Task: estimate the DFT-PBEsol result for KLiI2 [P4/mmm].
Answer: Debye temperature from elastic constants 152.4 K

Q: What does DFT-PBEsol give for MgZnTe2 [R3m]?
A: The Debye temperature from elastic constants is 198.2 K.

Experiment gives Sn (I41/amd) a Debye temperature of 199 K (calorimetric, limit T to 0 K).
Q: What does RPBE give for bct Sn [I4/mmm]?
A: The Debye temperature from elastic constants is 90.91 K.

Q: What does DFT (LDA) give for TiTaCN [P4/mmm]?
A: The Debye temperature from elastic constants is 707.5 K.

Q: What does DFT-PBEsol give for Ru3Cu [P-6m2]?
A: The Debye temperature from elastic constants is 481.9 K.

Q: What does DFT-r2SCAN give for TaNbMo2 [Fm-3m]?
A: The Debye temperature from elastic constants is 341.1 K.

In experiments on unstrained InN (P63mc), the Debye temperature is 660 K (298 K).
Q: What does DFT-PBEsol give for wurtzite InN [P63mc] (+1.5% biaxial strain in the (0001) plane)?
A: The Debye temperature from elastic constants is 375.8 K.

Q: What does DFT-PBEsol give for wolframite-type ScTaO4?
A: The Debye temperature from elastic constants is 483.2 K.

Q: What does DFT-PBEsol give for GaYN2 [P-4m2]?
A: The Debye temperature from elastic constants is 341.7 K.

Q: What does PET-OMAD-S (machine-learned potential) give for YZr3B8 [P6/mmm]?
A: The Debye temperature from elastic constants is 854.2 K.

In the lab, GeO2 (rutile, P42/mnm) shows a Debye temperature of 773.3 K (293 K, from elastic constants, Hill average of single-crystal elastic constants, ultrasonic pulse).
Q: What does DFT-PBEsol give for GeO2 [Cc]?
A: The Debye temperature from elastic constants is 241.5 K.

Experimentally, NbTa (alloy, Im-3m) has a Debye temperature of 260 K (calorimetric, low-temperature specific heat).
Task: estimate the DFT (LDA) result for NbTa [Pm-3m].
Answer: Debye temperature from elastic constants 253.7 K